With r2SCAN+U, we obtain for Mg4W3O14 (C2/c) an incompressibility of 133 GPa.
With r2SCAN meta-GGA, we obtain for Ca7MoO7 (P4/nmm) an incompressibility of 122 GPa.
Calculations on triclinic Nd₇B₈C₈Te₂SeS₂ (P1, #1) with r2SCAN+rVV10 yield an incompressibility of 108 GPa.
With r2SCAN meta-GGA, we obtain for monoclinic La₄Si₂O₈NF (P2₁, #4) an incompressibility of 94 GPa.
Calculations on triclinic YSiTe₃ (P-1, #2) with r2SCAN+rVV10 yield an incompressibility of 20 GPa.
Calculations on monoclinic GdTiTaO₆ (P2₁/c, #14) with r2SCAN meta-GGA yield an incompressibility of 190 GPa.
With r2SCAN+rVV10, we obtain for monoclinic KMg₂Al₂SbTe₄ (C2, #5) an incompressibility of 31 GPa.
Calculations on rhombohedral Zr₃Pb₂C₂ (R-3m, #166) with DFT (PBEsol) yield an incompressibility of 115 GPa.
Calculations on orthorhombic Mo₅InB₅ (Cmmm, #65) with r2SCAN meta-GGA yield an incompressibility of 239 GPa.
Calculations on orthorhombic MnMoTeO₆ (P2₁2₁2, #18) with r2SCAN+U+rVV10 yield an incompressibility of 67 GPa.
With r2SCAN meta-GGA, we obtain for hexagonal Zr₃₅N₃₆ (P-6m2, #187) an incompressibility of 251 GPa.
Calculations on orthorhombic SrCu₃Al₂ (Pnma, #62) with r2SCAN meta-GGA yield an incompressibility of 77 GPa.
With r2SCAN+rVV10, we obtain for rhombohedral Th₂BCl₂ (R-3m, #166) an incompressibility of 39 GPa.
With r2SCAN meta-GGA, we obtain for orthorhombic Cu₂S (Cmcm, #63) an incompressibility of 58 GPa.
Calculations on tetragonal CaCuF₄ (I4/mcm, #140) with r2SCAN meta-GGA yield an incompressibility of 88 GPa.
Calculations on tetragonal Ba₄Te₃Br (I4/mmm, #139) with r2SCAN+rVV10 yield an incompressibility of 33 GPa.
With r2SCAN+rVV10, we obtain for orthorhombic LiMg₂GaTe₄ (Pmn2₁, #31) an incompressibility of 34 GPa.
Calculations on NiRhAs (P4/nmm) with r2SCAN meta-GGA yield an incompressibility of 207 GPa.
With r2SCAN+rVV10, we obtain for ScHf3C3 (P2/m) an incompressibility of 177 GPa.
With r2SCAN meta-GGA, we obtain for Ti6CO2 (P-31m) an incompressibility of 196 GPa.
Calculations on pyrite-type PdAs₂ with r2SCAN+rVV10 yield an incompressibility of 128 GPa.
With r2SCAN+U, we obtain for trigonal Mn₆In₂O₉ (P-31m, #162) an incompressibility of 138 GPa.
Measurements on Mn3Ge (hexagonal, P63/mmc) find a bulk modulus of 66 GPa (resonant ultrasound spectroscopy). Calculations on tetragonal Mn₃Ge (I4mm, #107) with r2SCAN meta-GGA yield an incompressibility of 85 GPa.
With r2SCAN meta-GGA, we obtain for orthorhombic Sr₂PdO₃ (Immm, #71) an incompressibility of 110 GPa.